1. Ba₂AlNbO₆ in Fm-3m, no. 225, uniaxial [111] strain of -1.2%: r2SCAN meta-GGA length of lattice vector a 7.956 Å, D_calc 6.470 g/cm³, ⟨dNN⟩ 2.138 Å, shortest Al–X distance (X in the first shell) 1.968 Å, first-shell Al bond distance (max.) 1.968 Å, mean transverse strain ε_trans 0.234 %
2. ordered Ge₀.₂₅Si₀.₇₅ in P-6m2, no. 187: r2SCAN meta-GGA length of lattice vector a 3.865 Å, unit-cell parameter c 12.79 Å, D_calc 3.149 g/cm³, ⟨dNN⟩ 2.368 Å
3. ordered Cs₁.₅K₀.₅AuAs₀.₅P₀.₅ in Pm, no. 6, biaxially strained by -1% in the (001) plane: r2SCAN meta-GGA length of lattice vector a 6.408 Å, lattice constant b 6.565 Å, unit-cell parameter c 6.923 Å, D_calc 5.661 g/cm³, ⟨dNN⟩ 3.015 Å, shortest Au–X distance (X in the first shell) 2.390 Å
4. RbMgAgTe₂ in I-4m2, no. 119: r2SCAN meta-GGA length of lattice vector a 4.551 Å, unit-cell parameter c 15.60 Å, D_calc 4.862 g/cm³, ⟨dNN⟩ 3.063 Å, shortest Te–X distance (X in the first shell) 2.859 Å, first-shell Te bond distance (max.) 2.859 Å
5. ZrPd₂O₆ in P-31m, no. 162, uniaxial [1-100] strain of -1%: r2SCAN meta-GGA length of lattice vector a 5.057 Å, unit-cell parameter c 4.556 Å, D_calc 6.545 g/cm³, ⟨dNN⟩ 1.999 Å, shortest Pd–X distance (X in the first shell) 1.985 Å, first-shell Pd bond distance (max.) 1.988 Å
6. D019 Fe₃Sn: r2SCAN meta-GGA length of lattice vector a 5.484 Å, unit-cell parameter c 4.353 Å, D_calc 8.384 g/cm³, ⟨dNN⟩ 2.545 Å, shortest Sn–X distance (X in the first shell) 2.746 Å, first-shell Sn bond distance (max.) 2.784 Å; vs expt.: a = 5.458, c = 4.361 Å (Ni3Sn type (D0_19), X-ray diffraction)
7. O1-NiO2 in P-3m1, +0.75% uniaxial strain along [1-100]: r2SCAN+D3(BJ) length of lattice vector a 2.795 Å, unit-cell parameter c 4.339 Å, D_calc 5.154 g/cm³, ⟨dNN⟩ 1.862 Å, shortest O–X distance (X in the first shell) 1.862 Å, first-shell O bond distance (max.) 1.867 Å
8. Sc₃Sb₂S in P-3m1, no. 164: r2SCAN meta-GGA length of lattice vector a 3.982 Å, unit-cell parameter c 9.909 Å, D_calc 5.010 g/cm³, ⟨dNN⟩ 2.801 Å
9. ordered ZnSe₀.₅Te₀.₅ in R3m, no. 160: r2SCAN meta-GGA length of lattice vector a 4.170 Å, unit-cell parameter c 20.41 Å, D_calc 5.468 g/cm³, ⟨dNN⟩ 2.504 Å, shortest Te–X distance (X in the first shell) 2.595 Å, first-shell Te bond distance (max.) 2.642 Å
10. TaMoB₂ in Amm2, no. 38: r2SCAN meta-GGA length of lattice vector a 3.117 Å, lattice constant b 3.227 Å, unit-cell parameter c 8.553 Å, D_calc 11.53 g/cm³, ⟨dNN⟩ 2.112 Å
11. VAl in P2₁/m, no. 11: r2SCAN meta-GGA length of lattice vector a 2.700 Å, lattice constant b 4.315 Å, unit-cell parameter c 4.846 Å, D_calc 4.598 g/cm³, ⟨dNN⟩ 2.554 Å, angle between the a and c axes of the conventional cell 94.70 degrees
12. ZrCu₂Zn in Fm-3m, no. 225: r2SCAN meta-GGA length of lattice vector a 6.161 Å, D_calc 8.059 g/cm³, ⟨dNN⟩ 2.668 Å; vs expt.: a = 6.18 Å (diffraction)